DFT results

Measurements on Cr2CaO4 (Pnma) find a volume of 10.23 Å³/atom (diffraction). When β-Cr$_2$CaO$_4$ is calculated with r²SCAN, the volume per atom is 10.2 Å³/atom. When Mg8Ni15PtO24 [Cmm2] is calculated with r²SCAN+U, the modulus of elasticity in shear is 106 GPa and the Young's modulus is 269 GPa. We ran GGA-PBEsol on Pd$_{16}$S$_7$ [I-43m, #217] and found that its modulus of elasticity in shear is 43 GPa and its Young's modulus is 117 GPa. We ran HSE06+D3 on Na2CdSiSe4 [I-42m] and found that its net spin moment is 0.00 Bohr magnetons per atom. We ran r²SCAN on Pt$_2$Ni [P-3m1, #164] and found that its volume per atom is 14.1 Å³/atom. When Zn$_3$PtNiSi [F-43m, #216] is calculated with r²SCAN, the bulk modulus is 153 GPa. We ran r²SCAN on AlTi3N2 [P63/mmc] and found that its ρ is 4.64 g/cm^3, its signed distance to the hull of all other phases (positive above) is 15 meV/atom, its cohesive energy (E$_{coh}$) is 6.04 eV atom⁻¹ and its electronic density of states at the Fermi level N(E$_F$) is 0.50 per eV per atom. We ran r²SCAN on the (110) surface of Be$_2$Ni$_6$Zr$_3$ [Im-3m, #229] (without spin polarization) and found that its E$_{surf}$ is 2.19 J/m^2. When the (112) surface of AcSe$_2$ [P2$_1$/c, #14] is calculated with r²SCAN+rVV10, the E$_{surf}$ is 0.75 J/m^2. We ran r²SCAN+rVV10 on LaCsO$_2$ [P6$_3$/mmc, #194] and found that its ρ is 6.06 g/cm^3, its signed distance to the hull of all other phases (positive above) is -82 meV/atom and its cohesive energy (E$_{coh}$) is 5.53 eV atom⁻¹. We ran r²SCAN+rVV10 on GaZnCd$_2$SbTe$_3$ [Pmn2$_1$, #31] and found that its ρ is 5.73 g/cm^3, its signed distance to the hull of all other phases (positive above) is 25 meV/atom and its cohesive energy (E$_{coh}$) is 2.63 eV atom⁻¹. When the (010) surface of CoWSi [Ama2, #40] (without spin polarization) is calculated with r²SCAN, the WF is 4.84 eV. When Co$_6$Sc$_{12}$Sb [Im-3, #204] is calculated with r²SCAN (remark: the magnetic order is undecided), the net spin moment is 0.05 Bohr magnetons per atom. We ran r²SCAN on the (0001) surface of SiN [P6$_3$/mmc, #194] and found that its E$_{surf}$ is 0.04 J/m^2. When RuRhGaCsO$_6$ [C222$_1$, #20] is calculated with r²SCAN+rVV10, the modulus of elasticity in shear is 20 GPa and the Young's modulus is 55 GPa. When V$_2$B$_5$ [R-3m, #166] is calculated with r²SCAN, the formation enthalpy is -0.57 eV atom⁻¹.